Sn3SiO8 (Immm) | r²SCAN+rVV10 | volume: 10.9 Å³/atom
Ba4P2O (Cmce) | PET-MAD-S 1.6 (machine-learned potential) | volume: 31.8 Å³/atom
MnIr2Ga (P4/mmm) | PBEsol | volume: 13.6 Å³/atom
SrH2PbO2Br2 (Cm) | HSE06 | volume: 20.0 Å³/atom
Hg4S2SeTe (P3m1) | PBEsol | volume: 28.4 Å³/atom
GaAlAsN (P3m1) | PBEsol | volume: 16.3 Å³/atom
MnPt7 (I4/mmm) | r2SCAN | volume: 15.2 Å³/atom
AlSCl (P3m1) | optPBE-vdW | volume: 24.0 Å³/atom
CdZnTe2 (R3m) | PBEsol+D3(BJ) | volume: 29.9 Å³/atom
Mo2RuAl (P4mm) | r2SCAN | volume: 14.8 Å³/atom
aluminum arsenide, [110] axis strained uniaxially by -1.5% | GFN1-xTB (tight binding) | volume: 21.6 Å³/atom [expt.: unstrained AlAs (F-43m): volume = 22.67 Å³/atom (diffraction)]
Ti5CuAl4 (P4/mmm) | N12 | volume: 15.5 Å³/atom
Ga2B4As3Sb3 (P3m1), biaxially strained by +2% in the (0001) plane | PBEsol | volume: 19.3 Å³/atom
chalcopyrite CdSnSb2 | PBEsol | volume: 34.2 Å³/atom
Rh (I4/mmm) | PET-OMAD-S (machine-learned potential) | volume: 13.8 Å³/atom [expt.: Rh (Fm-3m): volume = 13.75 Å³/atom (diffraction)]
SiGeS2Se2 (Imma) | rVV10 | volume: 25.6 Å³/atom
Ga4GeSb2Te (I-42m) | r²SCAN+D3(BJ) | volume: 27.3 Å³/atom
Zn2TeSe (Cm) | MACE-MPA-0 (machine-learned potential) | volume: 31.0 Å³/atom
GaAl2As3 (C222) | PET-OMAD-S (machine-learned potential) | volume: 22.9 Å³/atom
YInOSe2 (P4/nmm) | r²SCAN+D3(BJ)-ATM | volume: 21.0 Å³/atom
ZnCuSi (F-43m) | r2SCAN | volume: 15.0 Å³/atom
FeGaSn (F-43m) | r²SCAN-L (remark: not the ground state; doubtful) | volume: 17.4 Å³/atom
MgAu2ZnAl (P3m1) | PBEsol | volume: 17.8 Å³/atom
Sc2RuCo (Fm-3m) | PBEsol | volume: 15.2 Å³/atom
Hg2Zn4S3Se3 (P3m1) | vdW-DF3-opt2 | volume: 23.3 Å³/atom
Tl2Ga2AlN5 (R3m) | r²SCAN+SOC | volume: 13.4 Å³/atom
LiO (P-6m2) | PBEsol | volume: 8.2 Å³/atom [expt.: LiO (P63/mmc): volume = 8.37 Å³/atom (diffraction)]
Ta2CrMn2Co (C2/m) | PBEsol | volume: 12.7 Å³/atom
B2PAs (P-4m2) | HSE06 | volume: 12.5 Å³/atom
Sr3Bi2Se6 (R-3m), [1-100] axis strained uniaxially by -1.5% | rVV10 | volume: 30.5 Å³/atom
Lu2BiAsO8 (C2), -1.2% biaxial strain in the (001) plane | r2SCAN | volume: 11.9 Å³/atom
MgAg3 (Pmmm) | SevenNet-0 (machine-learned potential) | volume: 18.2 Å³/atom [expt.: MgAg3 (Pm-3m): volume = 17.34 Å³/atom (diffraction)]